Computed values

Calculations on SC16 gallium arsenide in Pa-3 (-4.5% uniaxial strain along [111]) with rSCAN yield an average volume per atom of 21 Å^3/atom. In experiments on unstrained GaAs (F-43m), the volume is 22.59 Å³/atom (diffraction).
With PET-OMat-S (machine-learned potential), we obtain for Ni6InGaN in P4/nmm an average volume per atom of 12 Å^3/atom.
Calculations on Hg3S2Se in P63mc with r2SCAN meta-GGA (remark: doubtful) yield an average volume per atom of 27 Å^3/atom.
With PET-OMat-S+D3(BJ) (machine-learned potential), we obtain for HfZr2PtSe8 in C2/m an average volume per atom of 23 Å^3/atom.
Calculations on Cs2NaNbOBr5 in I4mm with SevenNet-0 (machine-learned potential) yield an average volume per atom of 33 Å^3/atom.
Calculations on Sn4HfZr3S12 in Pm with MACE-MPA-0 (machine-learned potential) yield an average volume per atom of 25 Å^3/atom.
With HSE06 hybrid DFT, we obtain for calcium stannate (CaSnO3) in I4/mcm an average volume per atom of 13 Å^3/atom. Experimentally, CaSnO3 (Pm-3m) has a volume of 10.97 Å³/atom (diffraction).
Calculations on ZrPtNi3Pd in Cm (Cm order with 33% unlike pairs) with r2SCAN meta-GGA yield an average volume per atom of 14 Å^3/atom.
With r2SCAN meta-GGA, we obtain for HgZn3SSe3 in Cm (-1.2% biaxial strain in the (001) plane) an average volume per atom of 23 Å^3/atom.
With EAM (force field), we obtain for ZrTa2Fe3 in P4/mmm (+2.4% biaxial strain in the (001) plane) an average volume per atom of 15 Å^3/atom.
Calculations on CoNi3Se4 in P-43m (-1.5% biaxial strain in the (110) plane) with DFT-LDA yield an average volume per atom of 17 Å^3/atom.
Calculations on ordered ZnS0.25Se0.75 in Pmm2 with r2SCAN+rVV10 yield an average volume per atom of 22 Å^3/atom.
Calculations on AuCuF6 in R-3 with r2SCAN meta-GGA yield an average volume per atom of 14 Å^3/atom.
Calculations on Cr3Se4 in P-1 (-1.5% biaxial strain in the (001) plane) with PET-OMat-S (machine-learned potential) (remark: doubtful) yield an average volume per atom of 20 Å^3/atom.
With r2SCAN meta-GGA, we obtain for CdZn4S2Se3 in R3m (-2.4% biaxial strain in the (0001) plane) an average volume per atom of 22 Å^3/atom.
With PET-OMat-S (machine-learned potential), we obtain for Ga4N3P in R3m an average volume per atom of 14 Å^3/atom.
With SevenNet-l3i5 (machine-learned potential), we obtain for cesium hexafluoroiridate(IV) (Cs2IrF6) in P-3m1 an average volume per atom of 20 Å^3/atom. Experiment gives it a volume of 18.78 Å³/atom (296 K, diffraction).
With r2SCAN meta-GGA, we obtain for MnIr2Sn in Fm-3m an average volume per atom of 16 Å^3/atom.
Calculations on Ti3MoCo2Si3 in Amm2 (+2% biaxial strain in the (001) plane) with MACE-MPA-0 (machine-learned potential) yield an average volume per atom of 14 Å^3/atom.
Calculations on In2SbAl2P5 in I-4m2 with DFT (PBEsol) yield an average volume per atom of 24 Å^3/atom.
With r2SCAN meta-GGA, we obtain for LaZr2Sn in Cmcm an average volume per atom of 28 Å^3/atom.
With HSE06 hybrid DFT, we obtain for V3Ta2Al in P4/mmm an average volume per atom of 15 Å^3/atom.
With AM05, we obtain for InGa2B3As6 in P3m1 an average volume per atom of 19 Å^3/atom.
With PET-OMat-S (machine-learned potential), we obtain for FeCu3Ni3 in R3m an average volume per atom of 11 Å^3/atom.
Calculations on PtFe6Ni7 in P4/mmm with DFT (PBEsol) yield an average volume per atom of 11 Å^3/atom.
With AM05, we obtain for Sc2FeCo3 in R-3m an average volume per atom of 13 Å^3/atom.
With DFT-LDA, we obtain for AgAlGeS4 in I-4 an average volume per atom of 21 Å^3/atom.
Calculations on BiSb3Te6 in C2/m (C2/m order with 37% unlike pairs) with DFT (PBEsol) yield an average volume per atom of 31 Å^3/atom.
Calculations on Pb4CdSe5 in R-3m with DFT (PBEsol) yield an average volume per atom of 27 Å^3/atom.
Calculations on CsCoS2 in Immm with r2SCAN meta-GGA yield an average volume per atom of 29 Å^3/atom.
With optB88-vdW, we obtain for YSn3N4 in P63/mmc an average volume per atom of 15 Å^3/atom.
With DFT (PBEsol), we obtain for In5N3As2 in I4/mmm (at 9 GPa) an average volume per atom of 16 Å^3/atom.